First-principles data

## BaSnAs₂O₈ [C2/m, monoclinic]
HSE06 results
calculated band-gap energy: 4.87 eV

## Ga₂Sr₂O₅ [Pbca, orthorhombic]
HSE06 results
calculated band-gap energy: 4.82 eV

## Cs2Ba2(CO3)3 [I213]
HSE06 results
calculated band-gap energy: 6.42 eV

## Ni₇Nb₂ [C2/m, monoclinic]
r²SCAN results
calculated band-gap energy: 0.00 eV

## zinc blende ZnS [F-43m, cubic]
r²SCANh results
calculated band-gap energy: 3.37 eV
lab value: band gap = 3.68 eV (cubic, 298 K)

## Ga₂CaP₂ [P6₃/mmc, hexagonal]
DD-RSH-CAM with spin-orbit coupling results
calculated band-gap energy: 0.75 eV

## tetragonal AgTmTe₂
HSE06 results
remark: 4f levels left out
calculated band-gap energy: 1.40 eV

## NbGa₇Cu₈O₁₆ [P1, triclinic]
r²SCAN results
calculated band-gap energy: 1.01 eV

## WNb₂Ba₄O₁₂ [R3m, rhombohedral]
r²SCAN+rVV10 results
calculated band-gap energy: 3.21 eV

## ErAsSe [Pnma, orthorhombic]
HSE06 results
remark: 4f levels left out
calculated band-gap energy: 0.00 eV

## KVMoO6 [Pnma]
HSE06 results
calculated band-gap energy: 4.55 eV

## calcite-type InBO₃
evGW0 results
calculated band-gap energy: 5.82 eV
lab value: band gap = 5.4 eV (powder)

## Gd₂RbSe₆ [Immm, orthorhombic]
HSE06 results
calculated band-gap energy: 0.00 eV

## Ti₇Zn₁₆GeO₃₂ [C2, monoclinic]
r²SCANh results
calculated band-gap energy: 3.80 eV

## Ga₂CaS₄ [P2₁/c, monoclinic]
HSE06 results
calculated band-gap energy: 3.54 eV
lab value: Ga2CaS4 (orthorhombic, Fddd): band gap = 4.2 eV

## ReIn₁₅Se₁₆S₈ [P1, triclinic]
r²SCANh results
calculated band-gap energy: 1.44 eV

## Ca5SeS4 [I4/mmm]
r²SCAN results
calculated band-gap energy: 2.68 eV

## NiGe₈As₇Te₂₀ [Cm, monoclinic]
HSE06 results
calculated band-gap energy: 0.00 eV

## Al2CS [P-3m1]
HSE06 results
calculated band-gap energy: 3.36 eV

## In₃Rh₄Sc [Im-3m, cubic]
r²SCAN results
calculated band-gap energy: 0.00 eV

## GaZn₂O₂N [Cmc2₁, orthorhombic]
HSE06+D3 results
calculated band-gap energy: 2.70 eV

## Ta₄K₂O₁₁ [R-3c, rhombohedral]
an optimally tuned hybrid with spin-orbit coupling results
calculated band-gap energy: 5.25 eV

## V₈OsIn₇O₃₂ [C2/m, monoclinic]
r²SCAN results
calculated band-gap energy: 0.54 eV

## NbTeSe [R3m, rhombohedral]
r²SCAN+D4 results
calculated band-gap energy: 0.00 eV

## Pd₃SrO₆ [Cmmm, orthorhombic]
HSE06 results
calculated band-gap energy: 1.03 eV

## LaMg5Ir2 [Immm]
r²SCAN results
calculated band-gap energy: 0.00 eV

## In₂Cd₃Se₆ [R3, rhombohedral]
HSE06 results
calculated band-gap energy: 1.67 eV

## GaBeCuSe₃ [Cc, monoclinic]
HSE06 results
calculated band-gap energy: 2.11 eV

## Mo₄Ti₃RhCu₂₄Se₃₂ [I-42m, tetragonal]
HSE06 results
calculated band-gap energy: 0.00 eV

## BaCuInS3 [Cmcm]
r²SCAN results
calculated band-gap energy: 0.69 eV

## Sn₈Be₇PdAs₁₆ [I-4, tetragonal]
r²SCANh results
calculated band-gap energy: 0.00 eV

## HgSO₄ [Pmn2₁, orthorhombic]
HSE06 results
calculated band-gap energy: 3.19 eV
lab value: band gap = 4.13 eV (298 K, UV-Vis-NIR transmittance)